PBE+D3(BJ) gives ordered SnS₁.₅Se₀.₅ (space group Cm) (remark: doubtful) an electron effective mass of 0.35 electron masses.

GGA-PBE predicts that the (1 0 0) Sr₂ZrTiO₆ surface (space group I4/m) (11.4 Å film) has an ionization energy of 6.03 eV.

GGA-PBE gives neutral interstitial O in In₄NPAs₂ (space group P1) (32-atom cell, from the pure elements) a formation energy of -1.56 eV.

PBE+D3(BJ) predicts that the (11-20) surface of Li4CdP2 (space group R-3m) (4.4 Å film) has an ionization energy of 3.78 eV.

GGA-PBE predicts that CsSbF₆ (caesium hexafluoroantimonate) (space group R-3) has a lattice constant a of 8.154 Å, a lattice constant c of 8.360 Å, a density of 3.815 g/cm³, a mean distance to the nearest neighbour of 2.082 Å and a shortest distance between two atoms of 1.923 Å. When CsSbF6 (R-3) is measured, a = 7.904, c = 8.261 Å (diffraction).

GGA-PBEsol gives the (0 0 1) MnP-type palladium monogermanide surface (12.4 Å film) a mean distance to the nearest neighbour of 2.485 Å, a distance between the film's outermost nuclei of 11.27 Å and a shortest distance between two atoms of 2.470 Å.

optB88-vdW predicts that the (11-20) ferroelectric lithium metaniobate surface (5.1 Å film) (remark: doubtful: it includes the strain energy of another functional's geometry) has a surface energy of 1.09 J/m².

LDA (VWN) predicts that a (110) film of MnRh (about 8 Å thick, with Re for the outermost Mn) has a calculated band gap of 0.00 eV.

DFT-LDA gives the (1 1 0) ScVGe₄ surface (space group F222) (8.8 Å film) a density of states within about 0.2 eV of the Fermi level of 0.723 states/eV per atom.

optB88-vdW gives Sc at the Ta position in HfTaC₂ (space group R-3m) (14.3% Sc) a density of states within about 0.4 eV of the Fermi level of 0.234 states/eV per atom.

GGA-PBEsol predicts that the (1 0 0) face of MgNb₂O₆ (magnesium metaniobate) (space group P-42₁m) (9.5 Å film) has an electron affinity of 4.55 eV.

GGA-PBE gives Li₄PbSe₂I₂ (space group P4/mmm) a formation energy of -1.03 eV per atom.